First-principles data

According to PBEsol, La2C (R-3m) (compare: elements) has a GGA-PBEsol bandgap E_g of 0.00 eV.
According to PBEsol, Zr4FeN2 (Cmcm, No. 63) (compare: mixture) has a GGA-PBEsol bandgap E_g of 0.00 eV.
When Mg0.25Zn0.75Te (alloy, F-43m) is measured, the band gap is 2.4 eV (UV-vis-NIR transmittance). According to PBEsol, ordered Mg0.25Zn0.75Te (I-42m, No. 121) (compare: mixture) has a GGA-PBEsol bandgap E_g of 1.42 eV.